Calculated properties

Calculations on RuNiCu$_{2}$ [P4/mmm, no. 123] (at 6 GPa) with vdW-DF yield a density of states within about 0.2 eV of the Fermi energy of 1.175 states/eV per atom. With revPBE, we obtain for CdZnTiSe$_{4}$ [I-4, no. 82] a calculated smallest direct gap of 1.397 eV. With DFT (LDA), we obtain for Cd3Se2Te [P3m1] (+3% biaxial strain in the (0001) plane) (remark: without LO-TO splitting) a maximum zone-center phonon frequency (no LO-TO splitting) of 192 1/cm. With SCAN, we obtain for WC-type TaC a formation enthalpy of -0.2 eV per atom. In the lab, TaC (rock-salt, Fm-3m) shows a formation enthalpy of -144.8 kJ/mol (298 K). With Stillinger-Weber (force field), we obtain for Zn$_{2}$Hg$_{2}$S$_{2}$TeSe [Pm, no. 6] (-1.5% biaxial strain in the (001) plane) a strain-induced change in total energy of 4.204 meV atom⁻¹ and an average in-plane stress (tensile positive) of -1.785 GPa. Calculations on alpha-TeO2 [P41212] (-1.2% uniaxial strain along [110]) with DFT-PBEsol yield a lattice parameter along the a axis of 4.785 angstrom, a unit-cell parameter c of 7.467 angstrom, a volumetric mass density of 6.199 g/cm3, a first-shell O bond distance (max.) of 2.130 angstrom and a mean transverse strain ε$_{trans}$ of 0.003 %. Experimentally, unstrained TeO2 (P41212) has a density of 5.9 g/cm³. Experimentally, unstrained TeO2 (α (paratellurite), P41212) has a = 4.79 Å (single crystal). Calculations on MgZn$_{2}$S$_{3}$ [P3m1, no. 156] with SevenNet-l3i5 (machine-learned potential) yield a cell volume per atom of 21 Å³/atom. Calculations on Pd$_{3}$Ni$_{5}$Si$_{8}$ [Cm, no. 8] (-1.5% uniaxial strain along [001]) with DFT (LDA) yield a calculated E$_{gap}$ of 0.0 eV. With MACE-MPA-0 (machine-learned potential), we obtain for theta-CuGa$_{2}$ [P4/mmm, no. 123] (-2.25% biaxial strain in the (001) plane) a cell volume per atom of 15 Å³/atom. Experimentally, unstrained CuGa2 (P4/mmm) has a volume of 15.59 Å³/atom (diffraction). Calculations on GaScN$_{2}$ [P3m1, no. 156] with DFT-PBE yield a lowest zone-center optical phonon frequency (negative if imaginary) of 143.6 1/cm, a mean high-frequency relative permittivity of 6.607, a directionally averaged long-wavelength refractive index of 2.571 and a Δn (n$_{e}$ − n$_{o}$) of -0.050. With mBJ, we obtain for Mg$_{2}$TiSiO$_{6}$ [R3, no. 146] (+1.6% biaxial strain in the (10-10) plane, other dimensions held) a calculated smallest direct gap of 4.537 eV. With DFT (r2SCAN), we obtain for CeOS [F-43m, no. 216] a cell volume per atom of 19 Å³/atom.